First-principles data

Compound, Symmetry, System, Functional, Result, expt.
rhombohedral lanthanum ferrite, -, "+2% [11-20] uniaxial strain, lateral dimensions fixed", DFT-r2SCAN, largest atomic spin magnetic moment 3.944 Bohr magnetons; uniaxial stress σ (positive in tension) 6.197 GPa, "unstrained LaFeO3 (Pnma): ordered moment 4.65 μB (for Fe, 43 K, neutron powder diffraction)"
hexagonal gadolinium oxide, P-3m1, -, optB86b-vdW+U+SOC, largest atomic spin magnetic moment 6.801 Bohr magnetons; magnitude of the largest atomic orbital magnetic moment 0.008 Bohr magnetons, -
FePb4S2Te3, I4mm, -, DFT-HSE06, largest atomic spin magnetic moment 3.568 Bohr magnetons, -
Sr2CoGa2O6, C2/m, -, OFR2, largest atomic spin magnetic moment 2.600 Bohr magnetons, -